Calculated properties

La3YMn4Si4 (space group #99) by r²SCAN → shear modulus μ 46 GPa, tensile modulus 112 GPa
As$_{2}$TeSe$_{2}$ (space group P2$_{1}$/c) by HSE → computed E$_{gap}$ 1.91 eV; vs measured: As2TeSe2 (amorphous): optical gap 1.0 eV (298 K, glass; edge at 15% transmission, 0.178 cm thick (absorption about 8 cm-1), optical transmission)
Sc$_{12}$Co$_{6}$Sb (space group Im$\bar{3}$) by r²SCAN (remark: the magnetic order is undecided) → highest magnetic moment on any atom 0.67 Bohr magnetons, volume magnetization μ$_{0M}$ 0.03 T, abs(P(E$_{F}$)) 56 %, energy gain of the FM state over the most stable alternative spin configuration 2 meV per magnetic atom
Nb2S (space group C2/m) by r²SCAN → mean atomic volume 17.7 A^3/atom
ordered Mg$_{0.25}$Hg$_{0.25}$Zn$_{0.5}$Te (space group I$\bar{4}$2m), (001)-oriented surface by r2SCAN+rVV10 → E$_{surf}$ 0.48 J m-2
V3Mo2B6 (space group Cmmm), (081) surface by r²SCAN → E$_{surf}$ 3.05 J m-2
Y2ScN3 (space group P-3m1) by HSE → computed E$_{gap}$ 0.99 eV
CoC$_{4}$H$_{2}$O$_{4}$·3H$_{2}$O (space group P$\bar{1}$) by r2SCAN+rVV10 → density 2.08 g/cc, energy relative to competing phases 110 meV per atom, E$_{coh}$ 4.61 eV atom⁻¹
Dy2CuGe4O12 (space group P-1) by r2SCAN+rVV10 → density 5.87 g/cc, energy relative to competing phases 54 meV per atom
ZrVGe (space group I4/mmm) by r²SCAN → bulk elastic modulus 132 GPa
BiIrO$_{4}$ (space group P2$_{1}$/c) by r²SCAN (remark: the magnetic order is undecided) → highest magnetic moment on any atom 0.39 Bohr magnetons, volume magnetization μ$_{0M}$ 0.00 T, abs(P(E$_{F}$)) 0.00 %, energy gain of the FM state over the most stable alternative spin configuration -3 meV per magnetic atom
Cd2GeSiAs4 (space group I-4) by r²SCAN → shear modulus μ 33 GPa, tensile modulus 84 GPa
Cu$_{5}$O$_{2}$(PO$_{4}$)$_{2}$ (space group P$\bar{1}$) by r2SCAN+U+rVV10 → bulk elastic modulus 96 GPa
CaO by the RPA on formation and cohesion (on r2SCAN's orbitals) → formation energy in the random phase approximation -3.24 eV atom⁻¹, RPA cohesive energy 5.24 eV atom⁻¹; vs measured: formation enthalpy -151.9 kcal/mol (rock-salt, 298 K), cohesive energy 257 kcal/mol, or 5.57 eV per atom
BaIn$_{2}$Bi (space group Cmcm) by r2SCAN+rVV10 → E$_{f}$ -0.58 eV atom⁻¹
MgFe$_{2}$Cr$_{3}$O$_{8}$ (space group R3m) by G0W0 from HSE06 → spin-conserving E$_{g}$^dir (G0W0/HSE06) 2.50 eV, CBM spin splitting ΔE$_{CBM}$ (G₀W₀/HSE06) 0.00 eV, HSE06+G0W0 band gap 2.49 eV, splitting between majority- and minority-spin valence band edges in HSE06-based G0W0 0.00 eV
Sc$_{5}$O$_{7}$ (space group C2/m) by r²SCAN → shear modulus μ 93.7 GPa, tensile modulus 242 GPa
MnFe2Co3 (space group P4/mmm), (110) surface by r²SCAN → work function Φ 4.80 eV
CaAlSiH (space group P3m1) by r²SCAN → mean atomic volume 17.4 A^3/atom
W$_{2}$B (space group I4/m) by r²SCAN → density 17.08 g/cc, energy relative to competing phases -14 meV per atom, E$_{coh}$ 7.64 eV atom⁻¹, total density of states (TDOS) at E$_{F}$ 0.52 per eV per atom; vs measured: W2B (tetragonal, I4/mcm): density 17.09 g/cm³ (theoretical density)
ScCoSn (space group Pnma), ISPIN = 1 by r²SCAN → E$_{f}$ -0.41 eV atom⁻¹
BaMg2Sb2 (space group P-3m1) by an optimally tuned hybrid (PBE-based) → optimally tuned short-range exact-exchange fraction 31.4 %, spread of the Wannier function used for tuning 4.25 Å²
Pb7Bi4Se13 (space group C2/m) by r2SCAN+rVV10 → shear modulus μ 21 GPa, tensile modulus 55 GPa
BaCa$_{2}$MgSi$_{2}$O$_{8}$ (space group P$\bar{3}$) by r²SCAN → mean atomic volume 12.4 A^3/atom; vs measured: volume 12.38 Å³/atom (diffraction)
NiTeO$_{3}$ (space group Pnma) by HSEsol → highest magnetic moment on any atom 1.69 Bohr magnetons, volume magnetization μ$_{0M}$ 0.00 T, energy gain of the FM state over the most stable alternative spin configuration -26 meV per magnetic atom; vs measured: ordered moment 1.88 μB (for Ni, along b, 2.5 K, neutron powder diffraction)
Rb$_{2}$NaAsF$_{6}$ (space group Fm$\bar{3}$m) by AFQMC on cohesion (with the RPA's size correction) → E$_{coh}$ (AFQMC) 3.762 eV atom⁻¹, proportion of the cohesion energy arising from correlation effects 39 %
Fe4Si (space group I4/m) by r²SCAN → energy of the lowest non-altermagnetic order relative to the lowest altermagnetic order -271.8 meV per magnetic atom
monoclinic LiYO$_{2}$ by r²SCAN → modulus of volume elasticity 112 GPa, shear modulus μ 50 GPa, tensile modulus 132 GPa
La8CoNi2 (space group C2/m) by r²SCAN → mean atomic volume 30.9 A^3/atom
Zr$_{6}$FeGa$_{2}$ (space group P$\bar{6}$2m) by r²SCAN → bulk elastic modulus 104 GPa
BaInO$_{3}$ (space group Pm$\bar{3}$m), (100)-oriented surface by r²SCAN → E$_{surf}$ 0.95 J m-2
MgCoGa (space group Cmcm) by r²SCAN → bulk elastic modulus 103 GPa